First-principles data

With r2SCAN+U, we obtain for Na2Mn2Si2O7 in P21/c a largest atomic moment of 4.10 μB, a magnetisation of 0.00 T and a lead of parallel spins over the best other order of -17 meV per magnetic atom.
Calculations on LaPrSn6(1 1 1) surface in Fm-3m, no. 225 (slab: large) with RPBE yield an adsorption energy of H by RPBE of 0.49 eV, an adsorption energy of CO by RPBE of -0.46 eV and an adsorption energy of H less that of CO by RPBE of 0.95 eV.
With DD-r2SCANH with spin-orbit coupling, we obtain for Cs2SnTe4Zr in P2/c, no. 13 a calculated band gap of 1.29 eV.
Calculations on ordered Hf0.5Ti0.5O2 in P-1, no. 2 with r2SCAN yield a bulk modulus of 183 GPa. Measurements on Hf0.5Ti0.5O2 (columbite-type (alpha-PbO2), disordered cations, Pbcn) find a bulk modulus of 147 GPa (ceramic, 300 K, high-pressure x-ray diffraction).